Computed values

Formula; Space group; Case; Method; Remark; Result; experiment
WMoS4; P-6m2; -; GFN1-xTB (tight binding); doubtful: it relaxed to a cell whose proportions differ from the given one's by over 8%; atomic volume 17.3 Å^3/atom; -
MoN₂Ti; P3̄m1; -; DFT-PBE; -; avg. Fermi velocity v_F 3.586 10⁵ m/s; -
MoPTi; Pmn2₁; +1.2% biaxial strain in the (001) plane; optB86b-vdW; -; DOS near E_F (about ±0.4 eV) 0.588 states/eV per atom; -
Al₂Li₃; R3̄m; +3% biaxial strain in the (0001) plane, other dimensions held; DFT-PBE; -; "DOS near E_F (about ±0.2 eV) 0.208 states/eV per atom; strain energy 11.49 meV per atom; avg. in-plane stress (+ = tension) 3.491 GPa"; -
Al₄MnNiRu₂; Cmmm; -; DFT-PBE; -; "DOS near E_F (about ±0.4 eV) 0.507 states/eV per atom; spin polarization P close to the Fermi level -42.30 %; largest local magnetic moment (spin contribution) 2.059 μB"; -
La₄O₁₂Si₂Zr; R3̄; -2.4% biaxial strain in the (0001) plane; SevenNet-l3i5+D3(BJ) (machine-learned potential); -; "strain energy 13.07 meV per atom; avg. in-plane stress (+ = tension) -7.450 GPa"; -
O₄SiZr; P3̄m1; -; DFT-HSE06; -; computed band gap E_g 5.34 eV; O4SiZr (amorphous): band gap = 6.0 eV
GeO₄Zr; R3̄m; +2.4% shear strain between [1-100] and [0001]; HSE06@PBE; -; computed minimum direct energy gap 6.263 eV; -
Bi₄CdTe₇; P3̄m1; -; DFT (LDA); doubtful: the gap is so narrow that the bands may be inverted; hole eff. mass (directional harmonic avg.) 0.146 m_0; -
B₂FeNi; I4̄m2; -; DFT-PBEsol; doubtful: it includes the strain energy of another functional's geometry; E_form -0.37 eV/atom; -
niningerite (MgS); -; -0.5% uniaxial strain along [001]; SevenNet-l3i5 (machine-learned potential); -; atomic volume 17.8 Å^3/atom; unstrained MgS (Fm-3m): volume = 17.61 Å³/atom (diffraction)
21R-CSi; -; -; DFT-PBE; -; average electron effective mass 0.52 m_0; CSi (phase not stated): electron mass = 0.6 m_e (mean value)
AgMo; P4/nmm; -; MACE-MPA-0 (machine-learned potential); -; lowest ω_opt(Γ) (< 0 if imaginary) -34.28 cm^-1; -
InGa3Se4; Cm; +2.25% uniaxial strain along [100], other dimensions held; HSE06@PBE; -; computed minimum direct energy gap 1.367 eV; -
Ag₂O₄PbPd; I4̄m2; at 4.5 GPa; MACE-MPA-0 (machine-learned potential); -; atomic volume 13.4 Å^3/atom; -
NbN; Fm-3m; -; DFT-PBE; -; "a 4.418 angstrom; density 8.232 g cm⁻³; mean distance to the closest neighbouring atom 2.209 angstrom"; a = 4.388 Å (δ, NaCl type, N-deficient, NbN0.88-NbN0.98), density = 8.4 g/cm³ (fcc, 298 K)